Simulation summary

monoclinic lithium metaborate (LiBO2) (P2_1/c), -1% isotropic strain within the (001) plane; r2SCAN meta-GGA; volume 9 Å³/atom [experiment: unstrained LiBO2 (P21/c): volume 9.26 Å³/atom (diffraction)]
tetragonal Mg2ZnTe3 (I-4m2); DFT (PBEsol); volume 32 Å³/atom
orthorhombic ordered Sc0.25In0.25Al0.25Ga0.25N (Imma), -0.8% isotropic strain within the (010) plane; PET-OMat-S (machine-learned potential); volume 11 Å³/atom
Rb2ZrWCl6 (P-3m1); DFT (PBE); volume 27 Å³/atom
pilsenite (Bi4Te3); optB88-vdW; volume 37 Å³/atom [experiment: volume 34.22 Å³/atom (diffraction)]
orthorhombic ordered Ba0.5Sr0.5TaO3 (Amm2), +2.4% uniaxial strain parallel to [100]; DFT (PBEsol); volume 13 Å³/atom
tetragonal Sr2HfNbO6 (I4/m), -0.75% isotropic strain within the (100) plane; DFT (PBEsol); volume 13 Å³/atom
cubic ordered Mg2Sn0.5Si0.5O4 (F-43m), -2.4% isotropic strain within the (001) plane; DFT (PBEsol); volume 10 Å³/atom